r2SCAN+D3 run on pentahydrite (MgSO4·5H2O) finished: density = 1.99 g/cm^3, decomposition energy (negative if stable) = 1 meV per atom; vs expt.: density 1.904 g/cm³ (pentahydrite, X-ray)
r2SCAN+rVV10 run on Cs2TiI6 [Fm-3m] finished: density = 4.80 g/cm^3, decomposition energy (negative if stable) = -60 meV per atom, cohesive energy E_c = 3.02 eV atom⁻¹
DFT-PBE run on sodium scandium bromide (Na3ScBr6) [P2_1/c, no. 14] finished: atomic volume = 29 Å³/atom; vs expt.: Na3ScBr6 (P-31c): volume 29.78 Å³/atom (diffraction)
DFT-PBE run on Ti3Cu [P4/mmm] finished: atomic volume = 16 Å³/atom; vs expt.: volume 15.53 Å³/atom (diffraction)
DFT (r2SCAN) run on strontium technetium rhodium silicide (SrTcRhSi2) [P4/nmm, no. 129], no spin finished: compression modulus = 85 GPa
r2SCAN+rVV10 run on Mg2GeO4 [Fd-3m] finished: calculated band-gap energy = 4.1 eV; vs expt.: Mg2GeO4 (spinel, Fd-3m): optical gap 5.1 eV (film, spectroscopic ellipsometry)
hybrid DFT (HSE06) run on RbInH2 [I41/amd] finished: calculated band-gap energy = 1.1 eV
DFT (r2SCAN) run on strontium vanadium rhenium oxide (Sr2VReO6) [Fm-3m, no. 225] finished: atomic volume = 12 Å³/atom
r2SCAN+U run on BiFeO3 [R3m] finished: G-modulus = 33 GPa, E-modulus = 90 GPa
DFT (r2SCAN) run on Gd-Rh compound GdRh2 [Fd-3m, no. 227] finished: atomic volume = 18 Å³/atom
DFT (r2SCAN) run on barium manganese bismuth antimonide (BaMnBiSb) [I4/mmm, no. 139] finished: maximum local moment m_max = 4.23 μB, spontaneous magnetization = 0.00 T, absolute value of the spin polarization at E_F = 0.0 %, energetic preference for ferromagnetism over the lowest-lying alternative ordering = -305.6 meV per magnetic atom
r2SCAN linear response, mean field run on KMnGaAs2 [I-4m2] finished: mean-field T_N from linear-response exchange constants = 742 K
DFT (r2SCAN) run on potassium acid sulfate [P1, no. 1] finished: atomic volume = 14 Å³/atom; vs expt.: KHSO4 (Pbca): volume 13.96 Å³/atom (294 K, diffraction)
r2SCAN+rVV10 run on Cu2AsS6 [Pnnm] finished: magnetization M = 0.0 μB/atom
r2SCAN+rVV10 run on NaTlSi2O4(OH)4 [P1, no. 1] finished: density = 4.65 g/cm^3, decomposition energy (negative if stable) = 68 meV per atom, cohesive energy E_c = 4.65 eV atom⁻¹
DFT (r2SCAN) run on rubidium thallium bismuth oxide (RbTlBi2O4) [P1, no. 1] finished: magnetization M = 0.0 μB/atom